cubic K2PtBr6 [Fm-3m]
functional: GGA-PBEsol
calculated smallest direct gap: 0.995 eV

spinel Zr₃N₄
functional: GGA-PBEsol
volume: 13.4 Å³ per atom
measured: Zr3N4 (I-43d): volume 10.94 Å³/atom (diffraction)

Ag2CuSn [Pmm2]
functional: GGA-PBEsol
remark: doubtful: the k-mesh, or the interpolation on it, may be too coarse
density of states within about 0.2 eV of the Fermi level: 0.277 states/eV per atom

Mg₂GdPtCd₂ [#189]
functional: PBE+U
largest spin moment on one atom: 6.970 μB

ε-AuSn₂
functional: SCAN
density of states within about 0.4 eV of the Fermi level: 0.355 states/eV per atom

ordered W₀.₅Mo₀.₅S₂, 2D sheet, +3% uniaxial strain in its plane, at right angles to a shortest lattice vector, other dimensions held
functional: GFN1-xTB (tight binding)
remark: without LO-TO splitting
highest zone-center phonon: 424 cm⁻¹

WTe₂, 2D sheet, -0.5% biaxial strain in its plane
functional: Stillinger-Weber (force field)
lowest optical phonon at the zone centre (negative if imaginary): 111.2 cm⁻¹

ordered Sn₀.₂Si₀.₈C [#160]
functional: GGA-PBE
hole mass (harmonic mean over directions): 0.615 m_e

PbZrO₃ [#38]
functional: GGA-PBE
electron effective mass: 0.36 electron masses

CuZnO₂ [#115]
functional: HSE03
largest spin moment on one atom: 0.643 μB

CoPtCuNi [P4mm]
functional: GGA-PBEsol
density of states within about 0.2 eV of the Fermi level: 1.013 states/eV per atom
mean Fermi velocity: 2.985 10⁵ m/s
spin polarisation near the Fermi level: -56.18 %
largest spin moment on one atom: 1.764 μB

TiO2(B) [C2/m], at 4 GPa
functional: GGA-PBE
longest distance from O to its first shell of neighbours: 2.136 Å
change in volume: -2.117 %